Computed values

Calculations on rhombohedral perovskite lanthanum gallate with SevenNet-0 (machine-learned potential) (remark: without LO-TO splitting) yield a highest phonon wavenumber at q = 0 (without LO–TO splitting) of 653 cm^-1.

Calculations on hexagonal close-packed ruthenium metal ((10-10) plane strained biaxially by -2.4%, remaining dimensions unchanged) with PW91 (remark: without LO-TO splitting) yield a highest phonon wavenumber at q = 0 (without LO–TO splitting) of 294 cm^-1.

With PBE, we obtain for cubic AlNi2Ge (space group Fm-3m) (remark: without LO-TO splitting) a highest phonon wavenumber at q = 0 (without LO–TO splitting) of 279 cm^-1.

Calculations on hexagonal ordered Hg0.5Zn0.5S (space group P6_3mc) with vdW-DF2 (remark: without LO-TO splitting) yield a highest phonon wavenumber at q = 0 (without LO–TO splitting) of 297 cm^-1.

With PBE, we obtain for ScInN2 (space group R-3m) (remark: without LO-TO splitting) a highest phonon wavenumber at q = 0 (without LO–TO splitting) of 563 cm^-1.

Calculations on C3Si7 (space group I-4m2) with PET-OMat-S (machine-learned potential) (remark: without LO-TO splitting) yield a highest phonon wavenumber at q = 0 (without LO–TO splitting) of 795 cm^-1.

Calculations on hexagonal ordered InGa0.5Al0.5S3 (space group P-6m2) with MACE-MPA-0+D3(BJ) (machine-learned potential) (remark: without LO-TO splitting) yield a highest phonon wavenumber at q = 0 (without LO–TO splitting) of 433 cm^-1.

Calculations on a 2D sheet of carbon (C) (strained -1.2% along both in-plane axes) with CHGNet 0.3.0 (machine-learned potential) (remark: without LO-TO splitting) yield a highest phonon wavenumber at q = 0 (without LO–TO splitting) of 1329 cm^-1.

Calculations on tetragonal Li6NCl3 (space group I4/m) with PET-OMat-S (machine-learned potential) (remark: without LO-TO splitting) yield a highest phonon wavenumber at q = 0 (without LO–TO splitting) of 671 cm^-1.

Calculations on trigonal ordered In0.75Ga0.25Se0.75S0.25 (space group P3m1) (-3% biaxial strain parallel to (0001)) with PBE+D3(BJ) (remark: without LO-TO splitting) yield a highest phonon wavenumber at q = 0 (without LO–TO splitting) of 292 cm^-1.

Calculations on orthorhombic Ta2Na2P3Cl3 (space group Amm2) with PET-OMat-S (machine-learned potential) (remark: without LO-TO splitting) yield a highest phonon wavenumber at q = 0 (without LO–TO splitting) of 345 cm^-1.

Calculations on trigonal Hg5CdTe6 (space group P31m) with PBEsol (remark: without LO-TO splitting) yield a highest phonon wavenumber at q = 0 (without LO–TO splitting) of 148 cm^-1.

With PBE, we obtain for spinel zirconium(IV) nitride (remark: without LO-TO splitting) a highest phonon wavenumber at q = 0 (without LO–TO splitting) of 760 cm^-1.

Calculations on tetragonal Ta2Zr (space group I4/mmm) (under uniaxial strain of +3% in the [001] direction) with PET-MAD-S 1.6 (machine-learned potential) (remark: without LO-TO splitting) yield a highest phonon wavenumber at q = 0 (without LO–TO splitting) of 144 cm^-1.

With rev-vdW-DF2, we obtain for SiC (space group P-6m2) (remark: without LO-TO splitting) a highest phonon wavenumber at q = 0 (without LO–TO splitting) of 999 cm^-1. Experiment gives SiC (3C (zinc blende), F-43m) a highest zone-centre phonon of 797.5 cm⁻¹ (292 K, FTIR reflectance).

Calculations on SnSi3 (space group P-4m2) with MACE-MPA-0 (machine-learned potential) (remark: without LO-TO splitting) yield a highest phonon wavenumber at q = 0 (without LO–TO splitting) of 397 cm^-1.